Computed values

Q: What does PBE+U give for Mn$_{3}$Al$_{2}$Ge$_{4}$O$_{14}$ (space group P321)?
A: The volume is 11.6 Å³ per atom.

Q: What does PET-OMat-S (machine-learned potential) give for GeBiSbTe4 (space group I-4m2)?
A: The volume is 33.5 Å³ per atom.

Q: What does GW (G0W0 from PBE) give for WMoS$_{2}$Se$_{2}$ (space group P-6m2) (+1% biaxial strain in the (0001) plane)?
A: The computed band gap is 1.11 eV.
In the lab, WMoS2Se2 (alloy, P63/mmc) shows an optical gap of 1.74 eV (nanostructure, UV-Vis absorbance).

Q: What does PBEsol give for Au (space group Fm-3m)?
A: The density of states within about 0.2 eV of the Fermi level is 0.283 states/eV per atom, the mean Fermi velocity is 13.37 10⁵ m/s, the shear modulus (Hill average) is 23.99 GPa, the Young's modulus (Hill average) is 68.84 GPa, the Poisson's ratio (Hill average) is 0.435 and the longitudinal speed of sound in a polycrystal is 3.284 km/s.
Experimentally, it has a shear modulus of 27 GPa (fcc), a Young's modulus of 79 GPa, a Poisson's ratio of 0.44 (293 K) and a longitudinal speed of sound of 3240 m/s (293 K, hard drawn).

Task: estimate the GFN1-xTB (tight binding) result for SnSi13 (space group R3) (remark: without LO-TO splitting).
Answer: highest zone-center phonon 455 cm⁻¹

Q: What does optB88-vdW give for CaPbTe2 (space group P4/mmm) (+2.4% biaxial strain in the (001) plane)?
A: The volume is 36.0 Å³ per atom.

Task: estimate the PBEsol result for CoNiIn (space group P3m1) (+1% biaxial strain in the (0001) plane).
Answer: magnetic moment 0.38 μB per atom

Q: What does rigid-ion Morse (force field) give for polar orthorhombic ZrO$_{2}$ (+3% uniaxial strain along [010], other dimensions held)?
A: The energy relative to the unstrained cell is 15.68 meV/atom and the uniaxial stress, positive in tension is 14.44 GPa.

Task: estimate the r2SCAN+D4 result for Si$_{2}$C$_{3}$ (space group Imma) (remark: doubtful: the k-mesh, or the interpolation on it, may be too coarse).
Answer: density of states within about 0.2 eV of the Fermi level 0.215 states/eV per atom

Task: estimate the r2SCAN+rVV10 result for GeSiCSn (space group R3m).
Answer: volume 18.1 Å³ per atom

Q: What does r2SCAN give for PbSi$_{9}$ (space group I-4) (+5.4% shear strain between [110] and [001])?
A: The energy relative to the unstrained cell is 14.33 meV/atom and the shear stress is 3.937 GPa.

Q: What does PBE give for CoRuGeSi (space group Pmn2$_{1}$)?
A: The density of states within about 0.2 eV of the Fermi level is 0.577 states/eV per atom, the spin polarisation near the Fermi level is -42.23 % and the largest spin moment on one atom is 0.749 μB.

Q: What does PBE give for Cd$_{3}$Be$_{2}$S$_{5}$ (space group R3m)?
A: The computed smallest direct gap is 1.583 eV.

Q: What does PBEsol give for Cd$_{4}$SSe$_{2}$Te (space group Pmm2) (-1% uniaxial strain along [010])?
A: The computed band gap is 0.36 eV.

Q: What does BLYP+D3(BJ) give for KLaSn$_{2}$O$_{6}$ (space group P4/mmm) (+1% biaxial strain in the (110) plane)?
A: The volume is 14.2 Å³ per atom.

Q: What does LDA give for Ta2O5 (space group I4/mmm) (remark: doubtful: it includes the strain energy of another functional's geometry)?
A: The formation energy is -2.95 eV per atom.
Experimentally, Ta2O5 (phase not stated) has a formation enthalpy of -489 kcal/mol (298 K).